ThBi₂O₃Se₂ (space group P4/nmm, no. 129) by DFT (r2SCAN) => average volume per atom 20.7 Å³/atom
Li₅SbS (space group I4₁md, no. 109) by r2SCAN+rVV10 => average volume per atom 16.9 Å³/atom
Ga₆CuTh₂ (space group Fm3̄m, no. 225) by DFT (r2SCAN) => average volume per atom 19.6 Å³/atom
InTh (space group Fd3̄m, no. 227) by DFT (PBEsol) => average volume per atom 27.6 Å³/atom; vs measured: InTh (Pbcm): volume 29.22 Å³/atom (diffraction)
(H₃O)Br·H₂O (space group Cm, no. 8) by r2SCAN+rVV10 => average volume per atom 10.5 Å³/atom
Nb₂CBr₂ (space group R3̄m, no. 166) by r2SCAN+rVV10 => average volume per atom 18.7 Å³/atom
tetragonal Pb₂CsCl₅ by DFT (PBE) => average volume per atom 32.8 Å³/atom; vs measured: volume 30.19 Å³/atom (223 K, diffraction)
Mg2Co2O(OH)7 (space group Pm) by DFT (r2SCAN) => average volume per atom 7.7 Å³/atom
CoRb₂I₄ (space group I4̄2m, no. 121) by r2SCAN+U+rVV10 => average volume per atom 41.4 Å³/atom; vs measured: CoRb2I4 (P21/m): volume 43.51 Å³/atom (diffraction)
NiReV₂ (space group Fm3̄m, no. 225) by DFT (r2SCAN) => average volume per atom 13.2 Å³/atom
Sn₄Cs₂Se₉ (space group C2, no. 5) by DFT (r2SCAN) => average volume per atom 34.6 Å³/atom
Mn2FeO6 (space group P42/mnm) by r2SCAN+U => average volume per atom 9.5 Å³/atom
SrBr₂ (strontium dibromide) (space group C2/m, no. 12) by DFT (r2SCAN) => average volume per atom 35.7 Å³/atom; vs measured: SrBr2 (P4/n): volume 32.08 Å³/atom (diffraction)
hydroxylborite (Mg₃BO₆H₃) by r2SCAN+rVV10 => average volume per atom 8.4 Å³/atom; vs measured: volume 8.27 Å³/atom (diffraction)
PtSnTe (space group Pca21) by DFT (r2SCAN) => average volume per atom 23.4 Å³/atom
MgP₂O₅F₂ (space group Fdd2, no. 43) by DFT (PBE) => average volume per atom 27.8 Å³/atom
La₃O₄ (space group P3̄m1, no. 164) by DFT (PBEsol) => average volume per atom 17.9 Å³/atom
Ba2Mg(BO3)2 (space group R-3m) by DFT (r2SCAN) => average volume per atom 12.4 Å³/atom; vs measured: volume 12.38 Å³/atom (diffraction)
high-temperature barium metagermanate by DFT (r2SCAN) => average volume per atom 17.1 Å³/atom
Ra2BiPaO6 (space group R-3) by hybrid DFT (HSE06) => average volume per atom 17.9 Å³/atom
As₈P₈Te₄ (space group P2₁/c, no. 14) by DFT (r2SCAN) => average volume per atom 29.0 Å³/atom
LiAcTiO4 (space group P4/nmm) by DFT (r2SCAN) => average volume per atom 12.8 Å³/atom
IrHoB₂ (space group Pnma, no. 62) by DFT (PBE) => average volume per atom 12.5 Å³/atom
RbLiHfF6 (space group F-43m) by DFT (PBE) => average volume per atom 16.4 Å³/atom